Computed values

PBE0 predicts that EuIrGe3 (I4mm) has a V/N of 19.8 A^3/atom.
In the lab, Tl2TeBr6 (P4/mnc) shows a volume of 33.10 Å³/atom (diffraction). B3LYP predicts that Tl2TeBr6 (P4/mnc) has a V/N of 39.2 A^3/atom.
In the lab, CuAl2 (I4/mcm) shows a volume of 14.96 Å³/atom (diffraction). vdW-DF2 predicts that θ-CuAl$_{2}$ has a V/N of 15.8 A^3/atom.
Experimentally, KSbSe2 (P-1) has a volume of 30.48 Å³/atom (diffraction). GGA-PBE predicts that KSbSe2 (P-1) has a V/N of 34.5 A^3/atom.
Experiment gives Zr3Au (Pm-3n) a volume of 20.64 Å³/atom (diffraction). r²SCAN predicts that A15 Zr$_{3}$Au (Pm-3n, cubic) has a V/N of 20.9 A^3/atom.
When NaLuS2 (R-3m) is measured, the volume is 21.49 Å³/atom (293 K, diffraction). GGA-PBE gives NaLuS2 (R-3m) a V/N of 22.1 A^3/atom.
vdW-DF2 gives RuGa$_{2}$ (Fddd, orthorhombic) a V/N of 16.0 A^3/atom.
AM05 predicts that cubic antiperovskite MgNi$_{3}$C has a V/N of 10.7 A^3/atom.
rev-vdW-DF2 gives LuAu$_{2}$ (I4/mmm, tetragonal) a V/N of 19.8 A^3/atom.
Experiment gives RhSe2 (Pa-3) a volume of 17.84 Å³/atom (diffraction). revTPSS predicts that pyrite-type RhSe2 (Pa-3) has a V/N of 18.1 A^3/atom.
In experiments on GaV4Se8 (F-43m), the volume is 20.02 Å³/atom (diffraction). GGA-PBE gives lacunar spinel GaV$_{4}$Se$_{8}$ (F-43m, cubic) a V/N of 20.6 A^3/atom.
Experiment gives HgIn2S4 (Fd-3m) a volume of 22.57 Å³/atom (diffraction). r2SCAN+D3 predicts that HgIn$_{2}$S$_{4}$ thiospinel has a V/N of 23.1 A^3/atom.
Experiment gives SrSiO3 (C2/c) a volume of 14.87 Å³/atom (293 K, diffraction). PBE0 gives α-SrSiO$_{3}$ a V/N of 14.9 A^3/atom.
In the lab, K2Cd(CN)4 (Fd-3m) shows a volume of 24.06 Å³/atom (diffraction). r²SCAN predicts that K$_{2}$Cd(CN)$_{4}$ (Fd-3m, cubic) has a V/N of 24.2 A^3/atom.
As measured, MgB4 (Pnma) has a volume of 9.04 Å³/atom (diffraction). GGA-PBEsol predicts that MgB$_{4}$ (Pnma, orthorhombic) has a V/N of 8.8 A^3/atom.
r²SCAN predicts that GdC$_{2}$ (I4/mmm, tetragonal) has a V/N of 14.5 A^3/atom.